At the GGA-PBEsol level, K2MoOCl5 (space group I4mm) (-2% uniaxial strain along [100]) shows a volume of 24.8 Å^3/atom. As measured, unstrained K2MoOCl5 (Pnma) has a volume of 25.21 Å³/atom (diffraction).

According to HSE, RbNa2MnO4 (space group #82) (lattice parameters set to RbNa2ReO4 values) has a maximum local spin moment of 1.792 μ_B.

At the BEEF-vdW level, gamma′-Ni3Al (space group #221) shows a compression modulus of 173 GPa. As measured, it has a bulk modulus of 179 GPa (from single-crystal elastic moduli).

At the r²SCAN level, Hf5Ga2C3 (space group #166) shows a computed E_g of 0.00 eV.

According to MS0, In3AlSb2As2 (space group P3m1) has a computed E_g of 0.00 eV.

At the MACE-MPA-0 (machine-learned potential) level, TiMnCo2 (space group P4/mmm) shows a frequency of the lowest Γ-point optical mode (negative values denote imaginary frequencies) of 159.5 cm⁻¹.

At the SCAN level, PtP (space group #166) (-4.5% biaxial (0001) strain at constant perpendicular cell length) shows a near-Fermi-level density of states (DOS, window half-width ≈ 0.2 eV) of 0.523 states/eV per atom and an average electron speed at the Fermi level of 5.617 10⁵ m/s.

According to r²SCAN+SOC, Lu4SbSe3 (space group #139) has a volume of 23.6 Å^3/atom.

According to GGA-PBEsol, CuAsSe4 (space group I-4) has a volume of 24.0 Å^3/atom.

At the r²SCAN level, Hf7Co6 (space group #166) shows a theoretical density of 13.07 g/cc, an average nearest-neighbor distance of 2.624 Å, a unit cell dimension a of 5.182 Å and an average first-shell bond length around the Hf site of 2.938 Å.

According to GGA-PBEsol, Cd3SSe2 (space group #156) has an electron effective mass m* of 0.06 m_e.

According to GGA-PBEsol, Cu2Sc2Se2TeS (space group P1) (on the lattice of Cu2Al2Se2TeS) has a computed E_g of 0.90 eV.